First-principles data

According to HSE06, Ag₃TcCl₈ (space group C222) has a calculated energy gap of 0.00 eV.
According to HSE06, Sr₂Mg(BO₃)₂ (space group R3̄m) has a calculated energy gap of 6.19 eV. When Sr2Mg(BO3)2 (C2/m) is measured, the optical gap is 7.21 eV (single crystal, UV cut-off edge in transmission).
According to HSE06, Ba2MnRhO6 (space group Fm-3m) has a calculated energy gap of 0.00 eV.
According to HSE06, C₁₃H₁₂O₂S₂ (space group P1̄) has a calculated energy gap of 4.34 eV.
According to HSE06, KCdAs (space group P4/nmm) has a calculated energy gap of 0.89 eV.
According to HSE06, hafnium pyroarsenate (space group C2/c) has a calculated energy gap of 6.01 eV.
At the r2SCAN+rVV10 level, Sn3Sb2As (space group I4/mmm) shows a calculated energy gap of 0.00 eV.
According to HSE06, Mn₂Fe₃Sn(PO₄)₆ (space group P1) has a calculated energy gap of 0.64 eV.
At the HSE06 level, Ni2Ge (space group Pnma) shows a calculated energy gap of 0.00 eV.
According to HSE06, CsVN₂ (space group Fd3̄m) has a calculated energy gap of 1.26 eV.
According to HSE06, Ba₃Au₃P₂ (space group Cmcm) has a calculated energy gap of 0.00 eV.
According to r²SCAN, Sc₂Cu₂Ga (space group P4/mbm) has a calculated energy gap of 0.00 eV.
According to r²SCAN, ScAg₈Zn₂ (space group C2/m) has a calculated energy gap of 0.00 eV.
According to HSE06, LiCuNiF₆ (space group P4₂nm) has a calculated energy gap of 2.23 eV.
At the r²SCAN level, Ti6IrPd (space group I4/mmm) shows a calculated energy gap of 0.00 eV.
At the r²SCAN level, La₂Co (space group R3̄m) shows a calculated energy gap of 0.00 eV.
According to HSE06, BaLaNiTe₃ (space group Cmcm) has a calculated energy gap of 0.96 eV.
At the r²SCAN level, Ba3InGa4 (space group C2/m) shows a calculated energy gap of 0.00 eV.
According to r²SCAN, Au2ZnIn (space group P21/m) has a calculated energy gap of 0.00 eV.
According to HSE06, C₂₄H₃₂N₂O₄ (space group P1̄) has a calculated energy gap of 3.48 eV.
At the HSE06 level, Cs₂PtC₂ (space group P3̄m1) shows a calculated energy gap of 1.93 eV.
At the r²SCAN level, DyFe₄Al₈ (space group I4/mmm) (remark: 4f levels left out) shows a calculated energy gap of 0.00 eV.
At the HSE06 level, Na6Be8O11 (space group P-1) shows a calculated energy gap of 5.35 eV.
At the HSE06 level, NaSrInBr₄ (space group Imma) shows a calculated energy gap of 3.53 eV.